Calculated properties

We ran r²SCAN on monoclinic La2AlGa (C2) and found that its volume is 28.8 Å³/atom.
We ran PBEsol on GeN (Pnnm) and found that its volume is 14.7 Å³/atom.
We ran r²SCAN on WP4 (C2/c) and found that its volume is 16.3 Å³/atom.
When rhombohedral SiSn (R-3m) (-1% axial strain in the [0001] direction) is calculated with r²SCAN, the volume is 27.0 Å³/atom.
Experiment gives unstrained Li2O (Fm-3m) a volume of 8.19 Å³/atom (diffraction). When antifluorite lithia (-1% axial strain in the [001] direction) is calculated with r²SCAN, the volume is 7.9 Å³/atom.
When CaCN2 (R-3m) is measured, the volume is 14.54 Å³/atom (diffraction). When CaCN2 (P63/mmc) is calculated with LDA, the volume is 13.7 Å³/atom.
We ran PET-OMAD-S (machine-learned potential) on SrLaAu2P2 (P-3m1) (-3.6% uniaxial strain along [11-20]) and found that its volume is 22.0 Å³/atom.
When hexagonal Cd2HgS3 (P63mc) is calculated with r²SCAN, the volume is 25.6 Å³/atom.
Experimentally, MgAl2O4 (Fd-3m) has a volume of 9.45 Å³/atom (diffraction). We ran PET-OMAD-S (machine-learned potential) on magnesium aluminum oxide spinel (Fd-3m) and found that its volume is 9.5 Å³/atom.
We ran PBEsol on LiTaS3 (R3c) and found that its volume is 18.5 Å³/atom.
When trigonal RbLiZnO2 (P3m1) is calculated with r²SCAN, the volume is 13.5 Å³/atom.
We ran HSE06 on orthorhombic MgScInSi (Pmmm) and found that its volume is 19.5 Å³/atom.
We ran PBEsol on tetragonal magnesium germanium nitride (MgGeN2) (I-42d) and found that its volume is 11.8 Å³/atom.
When orthorhombic YRhAuCu (Pmmm) is calculated with r2SCAN+SOC, the volume is 16.8 Å³/atom.
When monoclinic MoWGe2Si2 (C2/m) is calculated with LDA, the volume is 14.0 Å³/atom.
When orthorhombic GeMo3C3Sn (Amm2) is calculated with PET-OMat-S (machine-learned potential), the volume is 15.9 Å³/atom.
We ran HSEsol on monoclinic Ga3InAsSb2P (Pm) (remark: doubtful: the cell isn't fully relaxed) and found that its volume is 25.7 Å³/atom.
When Be2Hg2STe3 (Pmm2) (-2% biaxial strain in the (001) plane) is calculated with vdW-DF2, the volume is 28.4 Å³/atom.
We ran r²SCAN on trigonal Cu3Ni4Ge2 (P-3m1) and found that its volume is 11.4 Å³/atom.
When tetragonal CsLiMnTe2 (I-4m2) is calculated with LC-ωPBE (remark: not the ground state), the volume is 32.5 Å³/atom.
When AgZnGa6 (P4/mmm) is calculated with PET-OMat-S (machine-learned potential), the volume is 18.3 Å³/atom.
We ran rSCAN on rhombohedral SnHfO3 (R3m) (initial symmetry R3m) and found that its volume is 14.3 Å³/atom.
When monoclinic CoPtCu10 (C2/m) (under an applied pressure of 6 GPa) is calculated with EAM (force field), the volume is 11.2 Å³/atom.
When orthorhombic Pt3Pd3Ag3In2Ga (Cmm2) is calculated with PBEsol, the volume is 15.9 Å³/atom.